Pt4Si3Ge (Pm); SevenNet-0 (machine-learned potential); formation energy per atom -0.6 eV/atom
NiRh2 intermetallic (Immm), using the IrRh2 cell parameters; WC; net magnetic moment μ 0.0 Bohr magnetons per atom
vanadium boride (VB3) (R-3m); PET-OMat-S (machine-learned potential); formation energy per atom -0.4 eV/atom
barium niobium oxide (Ba2Nb2O7) (C2/m), -3% uniaxial strain parallel to [010]; PBEsol; average volume per atom 20 A^3/atom
CuSi2P3 (Imm2), pressure: 6 GPa; r2SCAN; lowest zone-center optical phonon frequency (negative if imaginary) 90.14 cm^-1; mean κ_lat (T = 300 K) 35.17 W/m-K; directionally averaged lattice thermal conductivity at 300 K without isotope scattering 35.80 W/m-K
β-HfBaP2O8; r2SCAN; lowest zone-center optical phonon frequency (negative if imaginary) -65.02 cm^-1; one-third of the trace of the high-frequency dielectric tensor 2.853; long-wavelength index of refraction (isotropic average) 1.689; birefringence (n_e − n_o) 0.001
Pb6S2SeTe3 (C2/m); PBEsol (remark: doubtful); direction-averaged hole mass m_h (harmonic mean) 0.106 mₑ
yttrium pyrogermanate (C2/m); r2SCAN; average volume per atom 14 A^3/atom [expt.: Y2Ge2O7 (P43212): volume = 13.01 Å³/atom (295 K, diffraction)]
L10 FeNi, (110) plane strained biaxially by +1.5%, remaining dimensions unchanged; HSE03 (remark: without LO-TO splitting); top zone-centre optical mode 247 cm^-1
yttrium indium selenide (YInSe2) (R3m); PET-OMat-S (machine-learned potential); formation energy per atom -1.3 eV/atom
GaSb3Se4Te2 (R3m), +1.6% biaxial strain in the (0001) plane, other dimensions held; r²SCAN+rVV10; strain energy E_s 4.673 meV/atom; half-trace of the in-plane stress tensor (compression negative) 1.685 GPa
Na2SiSeO6 (R3), under biaxial strain of +2.25% in the (11-20) plane; r2SCAN; lowest zone-center optical phonon frequency (negative if imaginary) 185.0 cm^-1; one-third of the trace of the high-frequency dielectric tensor 3.047; long-wavelength index of refraction (isotropic average) 1.746
Rh3Al5 intermetallic (Cmm2); LDA (remark: doubtful: it includes the strain energy of another functional's geometry); formation energy per atom -0.7 eV/atom
Pd3Pt3Ag2 intermetallic (P2/m); PET-OMAD-S (machine-learned potential); G_H 57.11 GPa; polycrystalline Young's modulus (Hill) 156.1 GPa; highest phonon frequency at q = 0 for the cell used in the calculation 221.3 cm^-1; ΔH_mix relative to Pt3Ag (R-3m) and Pd3Ag (R-3m) -20.18 meV/atom; isotropic Poisson ratio (VRH) 0.367; polycrystalline longitudinal sound velocity 4.201 km/s
arsenic triselenide (C2/m), -1.5% uniaxial strain parallel to [100]; PET-OMat-S+D3(BJ) (machine-learned potential); average volume per atom 23 A^3/atom [expt.: unstrained As2Se3 (C2/m): volume = 23.13 Å³/atom (diffraction)]
L12 PtFe3, under biaxial strain of -1.5% in the (111) plane; MEAM (force field); lowest zone-center optical phonon frequency (negative if imaginary) 144.8 cm^-1
ZrAuCuIn intermetallic (F-43m); BEEF-vdW; lowest zone-center optical phonon frequency (negative if imaginary) 103.8 cm^-1
TaSnS3Se (P3m1); r²SCAN+D3(BJ); lowest zone-center optical phonon frequency (negative if imaginary) -67.77 cm^-1
MgHfZnGa (Pmmm), +1.5% biaxial strain in the (010) plane; HSE06; electronic DOS in a window of about ±0.2 eV centered on the Fermi energy 0.260 states/eV per atom; average band velocity magnitude at E_F 7.528 10⁵ m/s; strain energy E_s 4.286 meV/atom; half-trace of the in-plane stress tensor (compression negative) 2.544 GPa
chromium nitride (P-6m2); PBEsol; electronic DOS in a window of about ±0.2 eV centered on the Fermi energy 0.664 states/eV per atom; average band velocity magnitude at E_F 3.467 10⁵ m/s; G_H 255.6 GPa; polycrystalline Young's modulus (Hill) 630.0 GPa; c11 740.0 GPa; c12 188.6 GPa [expt.: CrN (Fm-3m): Young's modulus = 400 GPa (298 K)]
Nb3W2Mo intermetallic (P2/m), [001] axis strained by +2.25%, remaining dimensions unchanged; r2SCAN; ⟨d_NN⟩ 2.758 Å; shortest center-to-vertex distance in the W coordination polyhedron 2.717 Å; longest W–neighbour distance in the first coordination sphere 3.334 Å
MgZn3Hg2S5Se (Cm); LDA; formation energy per atom -0.7 eV/atom
Cu2CdSiS4 (Pc); PET-OMat-S (machine-learned potential); lowest zone-center optical phonon frequency (negative if imaginary) 52.96 cm^-1
rubidium tellurite (P321), under biaxial strain of +1.5% in the (0001) plane; r²SCAN+SOC; strain energy E_s 1.818 meV/atom; half-trace of the in-plane stress tensor (compression negative) 0.824 GPa